First-principles data

Crystal & Space group & Case & measured & Method & Remark & Computed band gap [eV] \\
\hline
Se$_{6}$SnZr$_{2}$ & P$\bar{3}$m1 & - & - & HSE06+D3(BJ) & - & 0.7 \\
silver dicyanamide & Cmcm & - & - & rev-vdW-DF2 & - & 2.6 \\
Fe$_{2}$NiPd & Cmmm & - & - & hybrid DFT (HSE06) & - & 0.0 \\
Au$_{2}$HgS$_{2}$Se$_{2}$Si & C2 & in the unit cell of Ag$_{2}$HgSiS$_{2}$Se$_{2}$ & - & B3LYP+SOC & - & 2.3 \\
CoIrRhW & I$\bar{4}$m2 & - & - & DFT (LDA) & - & 0.0 \\
NiTi$_{2}$W & Fm$\bar{3}$m & uniaxial strain ε = +1.5% along [001] & - & TM & - & 0.0 \\
AuIrS$_{2}$ & R$\bar{3}$m & - & - & hybrid DFT (HSE06) & - & 2.1 \\
AuCuV$_{6}$ & Pm$\bar{3}$ & - & - & LDA+SOC & - & 0.0 \\
1T-tin diselenide & - & shear strain of +2.25% between the [11$\bar{2}$0] and [0001] directions & unstrained SnSe2 (1T layered hexagonal (trigonal), P-3m1): band gap 1.0 eV (optical absorption) & HSE06+D3 & doubtful: the k-points may have missed a band edge, or a crossing of bands & 1.5 \\
Bi$_{4}$O$_{12}$STe & C222 & - & - & DFT (r2SCAN) & - & 2.5 \\
InAlCl6 & C2, #5 & +1% biaxial strain in the (001) plane & - & HSE06+D3 & - & 5.2 \\
AsInPt$_{5}$ & P4/mmm & - & - & DFT (r2SCAN) & - & 0.0 \\
CaCuO2 & P4/mmm & - & band gap 1.5 eV & hybrid DFT (HSE06) & - & 0.0 \\
OSe$_{3}$Te & P1 & under biaxial strain of -1% in the (010) plane & - & r2SCAN50 & - & 4.5 \\
Br$_{4}$Cs$_{3}$Rb & Cmmm & uniaxial strain ε = +3% along [001] & - & DD-RSH-CAM & - & 7.6 \\
InTaO4 & Cmmm & +4.5% shear strain between [010] and [100] & - & r2SCAN+D3(BJ)-ATM & - & 3.1 \\
aluminum selenide & R$\bar{3}$c & in the unit cell of Cr$_{2}$Se$_{3}$ & unstrained Al2Se3 (α): band gap 3.1 eV & rSCAN & - & 2.1 \\
MnNb$_{2}$V & Fm$\bar{3}$m & - & - & hybrid DFT (HSE06) & - & 0.0 \\
CsYTe2 & R3m & on the lattice of CsBiTe2 & - & hybrid DFT (HSE06) & - & 2.3 \\
chalcopyrite magnesium silicon arsenide & I$\bar{4}$2d & - & optical gap 1.83 eV (at an unstated temperature) & LDA (VWN) & - & 1.1 \\
Be$_{2}$MgSe$_{5}$Zn$_{2}$ & R3m & in the unit cell of MgBe$_{2}$Zn$_{2}$S$_{5}$ & - & GW (G₀W₀@r2SCAN) & - & 3.2 \\
CuMg$_{3}$Ni$_{2}$ & Cmmm & - & - & hybrid DFT (HSE06) & - & 0.0 \\
MnP-type nickel monosilicide & Pnma & - & band gap 0 eV (metallic, no gap) & hybrid DFT (HSE06) & - & 0.0 \\
Bi$_{3}$SbSe$_{6}$ & R3m & - & - & HSE06+D3(BJ) & - & 0.4 \\
HfSb$_{4}$Sc$_{2}$Ti$_{4}$Zr & Amm2 & - & - & PBEsol+DMFT & - & 0.0 \\
Ba4PbO5 & I4 & - & - & hybrid DFT (HSE06) & - & 3.3 \\
Ag$_{2}$AuTi & I4/mmm & in the unit cell of ScAuAg$_{2}$ & - & HISS & - & 0.0 \\
Rb2AcLaSe4 & P2/m & on the lattice of K2AcLaSe4 & - & DSH & - & 3.8 \\
FeAs2 & Pnnm & at 4 GPa & FeAs2 (marcasite, Pnnm) at ambient pressure: band gap 0.2 eV (single crystal, electrical resistivity) & HSEsol & doubtful: the k-points may have missed a band edge, or a crossing of bands & 1.2 \\
gamma-InSe & R3m & at 4.5 GPa & InSe (γ, R3m) at ambient pressure: band gap 1.29 eV & B1WC & - & 1.3 \\
H$_{3}$LiZn & R$\bar{3}$c & - & - & HISS & - & 3.9 \\
Bi$_{2}$NaRbS$_{4}$ & C2 & - & - & AM05 & - & 1.3 \\